Within HSE06@PBE, PbSb2O6-type SrSb₂O₆ [P3̄1m] is found to have a calculated smallest direct gap of 5.032 eV. In experiments on VO (Fm-3m), the volume is 8.57 Å³/atom (diffraction). cubic VO was studied in WC, where its volume equals 8.8 Å³ per atom. HfZrSi₃Ge [Cm] was studied in DFT-PBEsol, where its volume equals 16.5 Å³ per atom. ordered AlP₀.₂₅As₀.₇₅ [P4̄3m] (uniaxial strain ε = -2% along [001]) was studied in PET-OMat-S (machine-learned potential), where its energy relative to the unstrained cell equals 1.981 meV/atom and its uniaxial stress, positive in tension equals -1.385 GPa.